Q: What does GGA-PBEsol give for ZnLi3 (I4/mmm, no. 139)?
A: The cell volume per atom is 15.9 Å³ per atom.

Task: estimate the GGA-PBE result for TlPbI3 (thallium lead iodide) (Pm-3m, no. 221).
Answer: shear modulus (VRH average) 5.32 GPa, Hill-averaged Young's modulus 14.31 GPa, elastic stiffness c11 37.42 GPa, elastic stiffness c12 4.30 GPa and elastic stiffness c44 1.87 GPa

Task: estimate the GGA-PBEsol result for TiRuBi (P-62m) (at 2 GPa).
Answer: cell volume per atom 18.2 Å³ per atom

Task: estimate the r²SCAN result for β-Mn2V2O7 (C2/m) (+3% biaxial strain in the (100) plane).
Answer: b lattice parameter 8.982 Å, unit-cell edge length c 5.160 Å, density ρ 3.823 g/cm^3, nearest-neighbor distance averaged over all atoms 1.809 Å and minimum first-shell distance around Mn 2.077 Å
In the lab, Mn2V2O7 (beta, monoclinic, C2/m) shows a = 6.713, b = 8.725, c = 4.969 Å (diffraction, on the paper's own axes). In the lab, unstrained Mn2V2O7 (thortveitite type, C2/m) shows a density of 3.8 g/cm³ (X-ray).

Q: What does GFN1-xTB (tight binding) give for an atomically thin sheet of PbSe (lead(II) selenide) (+1% uniaxial strain in its plane, at right angles to a shortest lattice vector, other dimensions held)?
A: The lowest q = 0 optical phonon frequency ν_opt (minus sign if imaginary) is 39.56 cm^-1.

Q: What does GGA-PBEsol give for PMnO3 (P4mm, no. 99) (at 5 GPa)?
A: The net spin moment is 0.55 μB/atom.

Task: estimate the GGA-PBEsol result for GeSiO4 (Cmmm) (at 1.5 GPa).
Answer: static dielectric constant 12.0

Task: estimate the r²SCAN result for TlNiGaF6 (P-31c).
Answer: largest atomic spin magnetic moment 1.790 μ_B

Q: What does r2SCAN+rVV10 give for TaZrBa2O6 (P4/mmm, no. 123)?
A: The density of states N(E) averaged over approximately E_F ± 0.2 eV is 0.196 states/eV per atom.

Task: estimate the GGA-PBE result for an atomically thin sheet of GaIn3Te2Se2 (+2% uniaxial strain in its plane, at right angles to a shortest lattice vector).
Answer: directional harmonic mean hole mass ⟨1/m_h*⟩⁻¹ 0.236 m_e

Task: estimate the GGA-PBEsol result for Na3BS3 (sodium orthothioborate) (C2/c, no. 15) (+3% shear strain between [001] and [010]).
Answer: lowest q = 0 optical phonon frequency ν_opt (minus sign if imaginary) 30.21 cm^-1, one-third of the trace of the high-frequency dielectric tensor 3.811 and long-wavelength index of refraction (isotropic average) 1.952

Q: What does GGA-PBE give for AlGaInAs3 (P3m1, no. 156) (remark: doubtful: the gap is so narrow that the bands may be crossed or inverted)?
A: The calculated lowest direct band-gap energy E_dir is 0.037 eV.

Task: estimate the PET-MAD-S 1.6 (machine-learned potential) result for TlGaInSb3 (Imm2, no. 44).
Answer: shear modulus (VRH average) 20.82 GPa, Hill-averaged Young's modulus 53.83 GPa, Poisson's ratio from the Hill-averaged bulk and shear moduli 0.293, longitudinal wave velocity of the polycrystalline aggregate 3.387 km s⁻¹, transverse wave speed c_T in a polycrystalline solid 1.833 km s⁻¹ and elastic-constant Debye temperature T_D 188.6 K

Task: estimate the PW91 result for Al2GaCaAs (P3m1, no. 156).
Answer: E_form -0.44 eV atom⁻¹

Q: What does rVV10 give for graphite (carbon) (P6_3/mmc, no. 194)?
A: The cell volume per atom is 8.9 Å³ per atom.
In the lab, C (P63/mmc) shows a volume of 8.82 Å³/atom (diffraction).

Task: estimate the r2SCAN+rVV10 result for ScPb2SbO6 (P4/mmm) (+3.6% biaxial strain in the (100) plane).
Answer: cell volume per atom 13.9 Å³ per atom

Q: What does GGA-PBE give for Zr2AlTlO6 (Amm2, no. 38)?
A: The cell volume per atom is 18.5 Å³ per atom.

Q: What does MACE-MPA-0 (machine-learned potential) give for Al2BiLaO6 (R32, no. 155) (remark: without LO-TO splitting)?
A: The top zone-centre optical mode is 706 cm^-1.

Task: estimate the PET-MAD-S 1.6 (machine-learned potential) result for Pb2SnS2Se (Imm2).
Answer: cell volume per atom 27.0 Å³ per atom

Q: What does GFN1-xTB (tight binding) give for Al3Ga2P3As2 (R3m, no. 160) (+1.5% biaxial strain in the (0001) plane)?
A: The energy relative to the unstrained structure is 4.235 meV atom⁻¹ and the average in-plane normal stress (+ tensile, − compressive) is 2.000 GPa.

Q: What does LDA give for MoW3Se4Te4 (Pm, no. 6)?
A: The directional harmonic mean hole mass ⟨1/m_h*⟩⁻¹ is 1.229 m_e.

Q: What does GGA-PBE give for HfNbN2 (P-6m2)?
A: The density of states N(E) averaged over approximately E_F ± 0.4 eV is 0.365 states/eV per atom.

Q: What does GGA-PBEsol give for Zn3MgTe4 (Amm2, no. 38) (+0.75% biaxial strain in the (001) plane)?
A: The energy relative to the unstrained structure is 0.398 meV atom⁻¹ and the average in-plane normal stress (+ tensile, − compressive) is 0.472 GPa.

Task: estimate the PET-OMAD-S+D3(BJ) (machine-learned potential) result for RuO4 (C2/c).
Answer: cell volume per atom 14.9 Å³ per atom

Task: estimate the PET-OMat-S (machine-learned potential) result for TiZr3N4 (R-3m, no. 166) (-2% biaxial strain in the (0001) plane).
Answer: cell volume per atom 11.3 Å³ per atom

Task: estimate the PET-MAD-S 1.6 (machine-learned potential) result for GaInO3 (R3c, no. 161) (+0.8% biaxial strain in the (11-20) plane).
Answer: energy relative to the unstrained structure 1.350 meV atom⁻¹ and average in-plane normal stress (+ tensile, − compressive) 2.381 GPa

Task: estimate the MACE-MPA-0 (machine-learned potential) result for ZnMg4O5 (R-3m, no. 166).
Answer: cell volume per atom 9.8 Å³ per atom

Q: What does optB88-vdW give for SnSiO4 (I4_1/a, no. 88)?
A: The calculated lowest direct band-gap energy E_dir is 1.702 eV.

Q: What does HSE06@PBE give for BiLaBaCl8 (C2, no. 5) (+1% uniaxial strain along [010])?
A: The calculated band gap is 4.45 eV.

Task: estimate the GGA-PBE result for SiZrO4 (P-4m2, no. 115).
Answer: cell volume per atom 10.5 Å³ per atom
In experiments on SiZrO4 (I41/amd), the volume is 10.90 Å³/atom (diffraction).

Task: estimate the GGA-PBEsol result for EuTe (europium(II) telluride) (Fm-3m, no. 225).
Answer: net spin moment 3.48 μB/atom

Task: estimate the optB88-vdW result for SnSrO2 (P4mm, no. 99).
Answer: lowest q = 0 optical phonon frequency ν_opt (minus sign if imaginary) 135.4 cm^-1